Calculated properties

LaPtP [I41md] by r2SCAN+SOC → calculated E_gap 0.00 eV
FrBaF3 [R3c] by r2SCAN → frequency of the lowest Γ-point optical mode (negative values denote imaginary frequencies) 28.61 1/cm
Be₂S₂Se₃Zn₃ [R3m] by r2SCAN → ΔHf -0.91 eV per atom
NiPd₂Ta [P4/mmm] by r2SCAN (remark: without LO-TO splitting) → highest Γ-point phonon frequency 221 1/cm
Br₂CdClCs [P2₁/m] by r2SCAN+D3(BJ)-ATM (remark: doubtful) → directional harmonic mean hole mass ⟨1/mh*⟩⁻¹ 5.240 m_0
ordered Mg₀.₅Zn₀.₅O [I4₁/amd], uniaxial [001] strain of -2.4% by WC → V/N 9.5 Å³ per atom
Ga5PSb4 [I-4] by B3PW91 → calculated lowest direct bandgap 1.269 eV
AlCuLaSi₂ [I4mm] by PBEsol → electrical resistivity at 300 K 17.2 μΩ-cm
I₆LuSb [C2], (001) in-plane biaxial strain of +2%, no out-of-plane cell relaxation by r2SCAN+D3(BJ) → mean nearest-neighbour (NN) spacing 2.990 Å, smallest first-neighbour distance of lutetium 2.982 Å, d_max from Lu to its first coordination shell 2.985 Å
C₃Si₂Ta [P3m1] by PET-OMAD-S (machine-learned potential) → Hill shear modulus 91.04 GPa, Hill Young's modulus EH 237.9 GPa, elastic constant C11 379.1 GPa, elastic constant C12 97.04 GPa, elastic constant C13 118.8 GPa, elastic constant C33 419.6 GPa
CdMg₃S₃Se [Pmm2] by SevenNet-l3i5+D3(BJ) (machine-learned potential) → ΔHf -1.22 eV per atom
Cd6ZnSe7 [R3m], on the lattice of Cd6ZnS7 by HSE06 → calculated lowest direct bandgap 1.822 eV
In2Al [P4/mmm] by r2SCAN → ρ_calc 5.952 g/cm³, mean nearest-neighbour (NN) spacing 3.023 Å, lattice parameter a 3.161 Å, unit-cell parameter c 7.164 Å, average distance from the In site to its 9 nearest neighbors 3.096 Å
scheelite-type AgO₄Tc by PBEsol → frequency of the lowest Γ-point optical mode (negative values denote imaginary frequencies) 69.36 1/cm
Mo3Ru [P4/mmm] by PBEsol → ρ0λ within the basal plane 5.226 10⁻¹⁶ Ω m², out-of-plane (c-axis) ρλ product 6.206 10⁻¹⁶ Ω m²
Cd₃Mg₃S₄Se₂ [P4mm] by PET-OMat-S (machine-learned potential) → ΔHf -0.90 eV per atom
AuSr₄Zn [P4/mmm] by AM05 (remark: doubtful: it includes the strain energy of another functional's geometry) → ΔHf -0.17 eV per atom
SrGeO2 [Pmmn] by PBEsol → frequency of the lowest Γ-point optical mode (negative values denote imaginary frequencies) 63.24 1/cm, ε∞ (isotropic average) 4.048, direction-averaged n(0) 2.012
AuPd₂V [P4/mmm], uniaxial [100] strain of -0.75% by rSCAN → density of states N(E) averaged over approximately EF ± 0.2 eV 0.835 states/eV per atom, average band velocity magnitude at EF 4.317 10⁵ m/s
Ag₂AlLa [R-3m] by HSE06 → calculated E_gap 0.00 eV
AuPdSi₂Sr [I-4m2], uniaxial [110] strain of -2.4% by HSE06 (remark: doubtful: the k-mesh, or the interpolation on it, may be too coarse) → energy relative to the unstrained structure 2.490 meV atom⁻¹, uniaxial tensile stress (negative in compression) -1.797 GPa
BiLaO₂Se [P2₁/m], uniaxial [001] strain of +1.5% by r2SCAN → d_max from La to its first coordination shell 2.431 Å, average lateral strain -0.496 %
Ga3AlN2Sb2 [R3m] by PBEsol → V/N 17.5 Å³ per atom
Cu₃S₂TaTe₂ [Cmm2], at p = 6 GPa by r2SCAN → lattice parameter a 7.774 Å, unit-cell edge length b 7.888 Å, unit-cell parameter c 5.456 Å, ρ_calc 6.858 g/cm³, mean nearest-neighbour (NN) spacing 2.354 Å, smallest first-neighbour distance of sulfur 2.293 Å
La₂Rh [R-3m], biaxially strained by -1.6% in the (0001) plane by PET-MAD-S 1.6 (machine-learned potential) (remark: without LO-TO splitting) → highest Γ-point phonon frequency 141 1/cm
CaF2 [Fm-3m] by N12 → calculated lowest direct bandgap 8.207 eV; vs lab value: smallest direct gap = 12.1 eV (far-UV reflectance)
NaAgGa2S2Te2 [C2], on the lattice of NaAgAl2S2Te2 by r2SCAN → mean nearest-neighbour (NN) spacing 2.474 Å
KRhSSe [R3m] by N12 → calculated E_gap 0.98 eV
ZnBi2ZrO6 [R3] by r2SCAN → frequency of the lowest Γ-point optical mode (negative values denote imaginary frequencies) 75.70 1/cm, ε∞ (isotropic average) 5.464, direction-averaged n(0) 2.338, ne − no -0.088
BrLuMoO₄ [P-1] by HSE06 → calculated lowest direct bandgap 3.392 eV
RuZnZr₂ [P4/mmm] by PBEsol → frequency of the lowest Γ-point optical mode (negative values denote imaginary frequencies) 112.1 1/cm, e-ph resistivity at room temperature (I ∥ ab) 29.03 μΩ-cm, c-axis resistivity due to electron-phonon scattering at room temperature 31.42 μΩ-cm, EPC constant λ 0.299, electron mean free path at room temperature 7.265 nm
GeSi2 [I41/amd], +2% uniaxial strain along [100] by PET-OMat-S (machine-learned potential) → energy relative to the unstrained structure 3.546 meV atom⁻¹, uniaxial tensile stress (negative in compression) 2.654 GPa